DFT results

- ordered MoSe0.5Te1.5 in P-6m2: rev-vdW-DF2 volume 24 Å³/atom
- HgS (mercury sulfide) in P63mc, relaxed from P63mc polymorph 1: PET-OMat-S (machine-learned potential) elastic constant C44 14.02 GPa, Poisson's ratio (Hill average) 0.347, longitudinal speed of sound in a polycrystal 3.127 km/s, transverse speed of sound in a polycrystal 1.512 km/s, elastic Debye temperature 168.6 K; vs measured: HgS (cinnabar, P3121): longitudinal speed of sound 2.4 km/s, transverse speed of sound 1.27 km/s; HgS (phase not stated): Debye temperature 152 K (calorimetric, extrapolated to 0 K)
- ordered W0.75Mo0.25Te2 in Pm: PBE+D3(BJ) shortest distance from Te to its first shell of neighbours 2.704 Å, longest distance from Te to its first shell of neighbours 2.817 Å
- Hf2Pt2SSe7 in P3m1: MACE-MPA-0 (machine-learned potential) (remark: doubtful: it includes the strain energy of another functional's geometry) energy of formation -0.9 eV/atom
- Al2GaLaO6 in R3: MACE-MPA-0+D3(BJ) (machine-learned potential) lowest optical phonon at the zone centre (negative if imaginary) 120.9 cm⁻¹
- Ga4N3P in P-43m: PBE density 5.282 g/cm³, mean distance to the nearest neighbour 2.057 Å, lattice constant a 4.801 Å, mean distance from the Ga site to its 4 nearest neighbours 2.083 Å
- Si4TaTi3 in Pmmm: PBE energy of formation -0.5 eV/atom
- GaSbS3 in C2/m: PBE+D3(BJ) (remark: doubtful) hole mass (harmonic mean over directions) 0.703 m_e
- WN (tungsten mononitride) in P63mc, -3.6% (0001) biaxial strain, out-of-plane dimension fixed: SCAN density of states within about 0.2 eV of the Fermi level 0.557 states/eV per atom, mean Fermi velocity 4.711 10⁵ m/s, energy relative to the unstrained cell 70.62 meV/atom, mean in-plane stress, positive in tension -28.27 GPa
- Fe4Co3Pd in Im-3m: PBEsol density of states within about 0.4 eV of the Fermi level 0.936 states/eV per atom, spin polarisation near the Fermi level -64.95 %, largest spin moment on one atom 2.832 μB
- Pb2ZrTiO6 (PZT 50/50) in Amm2, +2% uniaxial deformation along [010]: PBE (remark: doubtful) mean electron mass 1.11 m_e
- defect chalcopyrite zinc indium selenide: r²SCAN volume 27 Å³/atom; vs measured: volume 26.60 Å³/atom (diffraction)
- MgNb2O6 (magnesium niobate) in P42/mnm: PBE volume 12 Å³/atom; vs measured: MgNb2O6 (Pbcn): volume 11.31 Å³/atom (diffraction)
- GaO3Y in C2/m: MACE-MPA-0+D3(BJ) (machine-learned potential) shear modulus (Hill average) 52.11 GPa, Young's modulus (Hill average) 137.8 GPa, Poisson's ratio (Hill average) 0.322, longitudinal speed of sound in a polycrystal 6.286 km/s, transverse speed of sound in a polycrystal 3.220 km/s, elastic Debye temperature 449.3 K
- Mg2Cd3O5 in Imm2, on the lattice of Mg2Zn3O5: PBEsol mean distance to the nearest neighbour 1.908 Å, mean distance from the Cd site to its 4 nearest neighbours 2.076 Å
- FeIrMn2 in Fm-3m, -1% uniaxial deformation along [001]: MS2 density of states within about 0.2 eV of the Fermi level 0.596 states/eV per atom, mean Fermi velocity 3.879 10⁵ m/s, spin polarisation near the Fermi level 83.53 %, largest spin moment on one atom 3.238 μB
- BiLiO6Pb2 in R3, -0.5% (0001) biaxial strain: vdW-DF-C09 calculated band gap 0.7 eV
- AlGaInO6Sc in R3, -3% (0001) biaxial strain: PBEsol strain normal to the (0001) plane 2.674 %
- PbGe4Se3Te2 in R3m: PET-OMAD-S (machine-learned potential) lowest optical phonon at the zone centre (negative if imaginary) 28.17 cm⁻¹
- InGaAlP3 in P3m1: GW (G0W0 from PBEsol) calculated band gap 1.7 eV
- NaLaTi2O6 (sodium lanthanum titanate) in I-42m, -1.5% uniaxial deformation along [001]: PBEsol volume 11 Å³/atom
- Ge3Si7Sn4 in R3m, +2% (10-10) biaxial strain: PET-OMAD-S (machine-learned potential) volume 25 Å³/atom
- Sn3Pb3Si2 in P3m1, +1% uniaxial strain along [1-100]: PBE energy relative to the unstrained cell 0.622 meV/atom, uniaxial stress, positive in tension 0.529 GPa
- Al2CoNi in Pm: PBEsol lattice constant a 4.310 Å, lattice constant b 2.766 Å, lattice constant c 8.094 Å, density 5.925 g/cm³, mean distance to the nearest neighbour 2.417 Å, β of the conventional cell 94.72 °
- C2SiTi3 in P63/mmc: PBEsol lattice constant a 3.042 Å, lattice constant c 17.59 Å, density 4.611 g/cm³, mean distance to the nearest neighbour 2.190 Å; vs measured: a = 3.067, c = 17.671 Å (312 MAX phase), density 4.53 g/cm³ (theoretical (full) density)
- N2NbTi in C2/m, +1.5% uniaxial deformation along [010]: AM05 calculated band gap 0.0 eV
- ordered CoGe0.25Si0.75 in R3: PBE0 (remark: doubtful: the step to a band edge, which was taken from another method's bands, may not hold here) calculated band gap 0.6 eV
- InGa2BN4 in Cm: PBEsol calculated smallest direct gap 1.115 eV
- Cu2H2OS in Pm, -1.6% (001) biaxial strain: optB88-vdW (remark: doubtful: it relaxed to a cell whose proportions differ from the given one's by over 8%) energy relative to the unstrained cell 0.937 meV/atom, mean in-plane stress, positive in tension -0.646 GPa
- Ag2AlCu in P3m1: PBE density 8.001 g/cm³, mean distance to the nearest neighbour 2.668 Å, lattice constant a 2.876 Å, lattice constant c 8.872 Å, mean distance from the Al site to its 12 nearest neighbours 2.775 Å
- rock-salt PbSe in Fm-3m: r²SCAN volume 29 Å³/atom; vs measured: volume 28.71 Å³/atom (diffraction)
- SiO2 in P6222: AM05 energy of formation -2.8 eV/atom; vs measured: SiO2 (P3121): formation enthalpy -910.9 kJ/mol (298 K, Kubaschewski thermochemical tables)